LDA+U run on NiBi2F8, hafnium atom occupying a bismuth lattice site (Hf_Bi) in a sheet, 1 in 6 (remark: not the ground state) finished: theoretical widest DOS gap near the Fermi level EF = 2.851 eV, theoretical HOMO-LUMO gap = 0.000 eV
DFT-HSE06 run on Hg2OCl [P-1], Cd substituting for Hg (2-fold site), 1 in 16 finished: theoretical widest DOS gap near the Fermi level EF = 2.728 eV, theoretical HOMO-LUMO gap = 2.728 eV
DFT-HSE06 run on rhombohedral Ag3NO3Se [R3c, #161], tin atom occupying a selenium lattice site (Sn_Se), 1 in 4 finished: theoretical widest DOS gap near the Fermi level EF = 0.892 eV, theoretical HOMO-LUMO gap = 0.323 eV, total spin moment per cell = 2 Bohr magnetons, max. atomic spin moment ms = 0.312 Bohr magnetons
EV93 run on tetragonal Cd2GeSiP4 [I-4, #82] finished: theoretical widest DOS gap near the Fermi level EF = 1.634 eV, theoretical HOMO-LUMO gap = 1.634 eV
optB88-vdW run on triclinic Ba2HgAsSb [P-1, #2], neutral barium vacancy (V_Ba) (3-fold site), 30-atom cell finished: theoretical widest DOS gap near the Fermi level EF = 0.261 eV, theoretical HOMO-LUMO gap = 0.000 eV
GW (G0W0@r2SCAN) run on alpha-cristobalite-type beryllium fluoride, chlorine atom occupying a fluorine lattice site (Cl_F), 1 in 16 finished: theoretical widest DOS gap near the Fermi level EF = 10.86 eV, theoretical HOMO-LUMO gap = 10.86 eV
PBEsol0 run on trigonal FrK2F3 [P-3m1, #164], barium atom occupying a francium lattice site (Ba_Fr), 1 in 9 (remark: doubtful: the k-mesh, or the interpolation on it, may be too coarse) finished: theoretical widest DOS gap near the Fermi level EF = 6.794 eV, total spin moment per cell = 1 Bohr magnetons
DFT-HSE06 run on monoclinic BaAgBiS3 [P21/m, #11], neutral silver vacancy (V_Ag), 24-atom cell finished: theoretical widest DOS gap near the Fermi level EF = 1.798 eV, theoretical HOMO-LUMO gap = 0.000 eV
BLYP run on orthorhombic In2Al2P3As [Fmm2, #42], tin atom occupying an arsenic lattice site (Sn_As), 1 in 4 finished: theoretical widest DOS gap near the Fermi level EF = 0.611 eV, theoretical HOMO-LUMO gap = 0.000 eV
HISS run on orthorhombic YInZnS3 [Cmcm, #63], neutral zinc on the indium site (Zn_In), 36-atom cell finished: theoretical widest DOS gap near the Fermi level EF = 1.495 eV, theoretical HOMO-LUMO gap = 1.495 eV, total spin moment per cell = 1 Bohr magnetons, max. atomic spin moment ms = 0.485 Bohr magnetons
DFT-HSE06 run on orthorhombic MgCd2HgSe4 [Pmm2, #25], bromine atom occupying a selenium lattice site (Br_Se) (next to 2 Cd and 2 Hg), 1 in 16 finished: theoretical widest DOS gap near the Fermi level EF = 1.443 eV, theoretical HOMO-LUMO gap = 0.000 eV
TASK run on InGa3Te2Se2 [R3m] finished: theoretical widest DOS gap near the Fermi level EF = 1.192 eV, theoretical HOMO-LUMO gap = 1.192 eV
OFR2 run on cristobalite-type germanium dioxide [P41212, #92], iridium atom occupying a germanium lattice site (Ir_Ge), 1 in 8 (remark: doubtful) finished: theoretical widest DOS gap near the Fermi level EF = 0.776 eV [experimental value: undoped GeO2 (rutile, P42/mnm): band gap = 4.6 eV]
MS-B86bl run on monoclinic zinc molybdate, lead atom occupying a zinc lattice site (Pb_Zn), 1 in 8 finished: theoretical widest DOS gap near the Fermi level EF = 1.600 eV, theoretical HOMO-LUMO gap = 1.600 eV [experimental value: undoped ZnMoO4 (wolframite, P2/c): band gap = 3.22 eV]
r2SCAN+D3(BJ) run on monoclinic Ba2In2O5 (barium indate) [C2/c, #15], neutral barium vacancy (V_Ba) (site 2 of 2), 36-atom cell (remark: doubtful: the moment doesn't fit the electron count, so bands are partly filled on this k-mesh) finished: theoretical widest DOS gap near the Fermi level EF = 0.741 eV, theoretical HOMO-LUMO gap = 0.000 eV [experimental value: Ba2In2O5 (Ima2): optical gap = 2.94 eV (at an unstated temperature, by diffuse reflectance spectroscopy, on a polycrystal)]
DFT-HSE06 run on YInO3 [P63cm], Tl substituting for In, 1 in 6 finished: theoretical widest DOS gap near the Fermi level EF = 3.238 eV, theoretical HOMO-LUMO gap = 3.238 eV [experimental value: undoped YInO3 (P63cm): band gap = 3.8 eV (powder, diffuse reflectance edge)]
DFT-HSE06 run on cubic potassium tantalate, cadmium atom occupying a potassium lattice site (Cd_K), 1 in 8 finished: theoretical widest DOS gap near the Fermi level EF = 3.613 eV, theoretical HOMO-LUMO gap = 0.000 eV [experimental value: undoped KTaO3 (Pm-3m): band gap = 3.4 eV]
DFT-HSE06 run on monoclinic K6Pt3GeC17N18 [Cm, #8] finished: theoretical widest DOS gap near the Fermi level EF = 4.198 eV, theoretical HOMO-LUMO gap = 4.198 eV
B3LYP run on orthorhombic RbCu2Br3 [Cmcm, #63], sulfur atom occupying a bromine lattice site (S_Br) (4-fold site), 1 in 12 finished: theoretical widest DOS gap near the Fermi level EF = 1.865 eV, theoretical HOMO-LUMO gap = 1.517 eV, total spin moment per cell = 1 Bohr magnetons, max. atomic spin moment ms = 0.200 Bohr magnetons
TPSSh run on triclinic Re2STe3 [P-1, #2] finished: theoretical widest DOS gap near the Fermi level EF = 0.821 eV, theoretical HOMO-LUMO gap = 0.821 eV
BEEF-vdW run on γ-indium monoselenide [R3m, #160] finished: theoretical widest DOS gap near the Fermi level EF = 0.467 eV, theoretical HOMO-LUMO gap = 0.467 eV [experimental value: band gap = 1.32 eV (rhombohedral, indirect)]
TM run on cubic potassium hexahydridosilicate [Fm-3m, #225], chlorine atom occupying a hydrogen lattice site (Cl_H), 1 in 24 finished: theoretical widest DOS gap near the Fermi level EF = 2.378 eV, theoretical HOMO-LUMO gap = 2.378 eV
DFT-HSE06 run on rhombohedral Ba2La2CoTe2O12 [R-3, #148] finished: theoretical widest DOS gap near the Fermi level EF = 3.851 eV, theoretical HOMO-LUMO gap = 3.851 eV, max. atomic spin moment ms = 2.701 Bohr magnetons [experimental value: ordered moment = 0.63 μB (for Co, 1.6 K, powder neutron diffraction)]
DFT-HSE06 run on 24R-silicon carbide finished: theoretical widest DOS gap near the Fermi level EF = 2.606 eV, theoretical HOMO-LUMO gap = 2.606 eV [experimental value: band gap = 2.73 eV (24-layer polytype, the lowest indirect exciton gap, at an unstated temperature)]